First-principles data

Formula & Space group & Functional & Remark & Result & expt. \\
\hline
α-calcium silicon nitride & - & revTPSS & - & cell parameter a 5.110 Å; length of lattice vector b 10.183 Å; cell length c 14.900 Å & a = 5.123, b = 10.207, c = 14.823 Å (150 K, diffraction, on the paper's own axes) \\
B20 GaPd & - & RPBE & - & cell parameter a 5.006 Å & a = 4.896 Å (cubic P2_13, single crystal, single-crystal X-ray diffraction) \\
CsSCN (cesium thiocyanate) & Pnma & vdW-DF3-opt2 & - & cell parameter a 7.894 Å; length of lattice vector b 6.173 Å; cell length c 8.297 Å & a = 7.978, b = 6.332, c = 8.332 Å (diffraction, on the paper's own axes) \\
LuIr2 & Fd-3m & RPBE & - & cell parameter a 7.559 Å & a = 7.46 Å (diffraction) \\
CuHgSe$_{2}$O$_{6}$ & P2$_{1}$/c & rVV10 & - & cell parameter a 7.744 Å; length of lattice vector b 10.482 Å; cell length c 7.465 Å; β angle 94.00 ° & - \\
celestine (SrSO4) & Pnma & vdW-DF2 & - & cell parameter a 8.496 Å; length of lattice vector b 5.495 Å; cell length c 7.017 Å & a = 8.371, b = 5.355, c = 6.87 Å (diffraction, on the paper's own axes) \\
InGdBa$_{2}$Te$_{5}$ & Cmc2$_{1}$ & PBEsol & - & cell parameter a 4.529 Å; length of lattice vector b 20.036 Å & a = 4.501, b = 20.064, c = 14.078 Å (153 K, diffraction, on the paper's own axes) \\
trigonal selenium & P3$_{2}$21 & revPBE & it relaxed far from the starting structure & cell parameter a 6.640 Å; cell length c 4.993 Å & a = 4.366, c = 4.959 Å (grey hexagonal) \\
Ga$_{3}$Rh & P4$_{2}$/mnm & AM05 & - & cell parameter a 6.460 Å; cell length c 6.535 Å & a = 6.481, c = 6.527 Å (powder XRD) \\
cubic rubidium hexabromotellurate & - & PBE+D3 & - & cell parameter a 10.781 Å & a = 10.713 Å (X-ray diffraction) \\
SmAlO$_{3}$ (samarium orthoaluminate) & Pnma & SCAN & - & cell parameter a 5.279 Å; length of lattice vector b 7.460 Å; cell length c 5.269 Å & a = 5.29, b = 7.474, c = 5.291 Å (diffraction, on the paper's own axes) \\
Heusler MnRh$_{2}$Ge & - & HSE06 & - & cell parameter a 6.040 Å & a = 5.993 Å (L21, 298 K) \\
Cs2AgF4 & Cmce & PBE & - & cell parameter a 14.444 Å; length of lattice vector b 6.637 Å; cell length c 6.636 Å & - \\
paraelectric antimony sulfide iodide & - & optB88-vdW & - & cell parameter a 8.654 Å; length of lattice vector b 4.116 Å; cell length c 10.363 Å & a = 8.49, b = 4.16, c = 10.1 Å (diffraction, on the paper's own axes) \\
GaBr$_{3}$ (gallium(III) bromide) & P2$_{1}$/c & LAK & - & cell parameter a 8.912 Å; length of lattice vector b 5.614 Å; cell length c 11.032 Å; β angle 107.73 ° & - \\
Mn$_{2}$Al$_{3}$Si$_{3}$O$_{14}$H$_{3}$ & P2$_{1}$/m & r²SCAN+D4 & - & cell parameter a 8.614 Å; length of lattice vector b 5.731 Å; cell length c 9.653 Å; β angle 109.10 ° & - \\
ErPt3 & Pm-3m & r²SCAN+rVV10 & - & cell parameter a 4.048 Å & a = 4.052 Å (X-ray powder diffraction) \\
TeI4 & I41/amd & LAK & - & cell parameter a 17.364 Å; cell length c 12.166 Å & a = 16.12, c = 11.2 Å (tetragonal, X-ray diffraction) \\
MgCu2-type Al$_{2}$Sc & - & AM05 & - & cell parameter a 7.529 Å & a = 7.58 Å (Cu2Mg type) \\
Heusler Pd2ZrAl & Fm-3m & r²SCAN-L & - & cell parameter a 6.445 Å & a = 6.394 Å (polycrystal, powder X-ray diffraction) \\
rocksalt lanthanum antimonide & - & HSE06 & - & cell parameter a 6.534 Å & a = 6.48 Å (NaCl type (B1)) \\
lanthanum hafnium oxide pyrochlore & - & r²SCANh & - & cell parameter a 10.758 Å & a = 10.77 Å (pyrochlore) \\
L12 Mn3Ir & Pm-3m & AM05 & - & cell parameter a 3.610 Å & a = 3.778 Å (L12 ordered cubic) \\
Cd$_{12}$Ge$_{17}$B$_{8}$O$_{58}$ & P$\bar{4}$ & optB86b-vdW & - & cell parameter a 15.027 Å; cell length c 4.730 Å & a = 14.928, c = 4.697 Å (293 K, diffraction) \\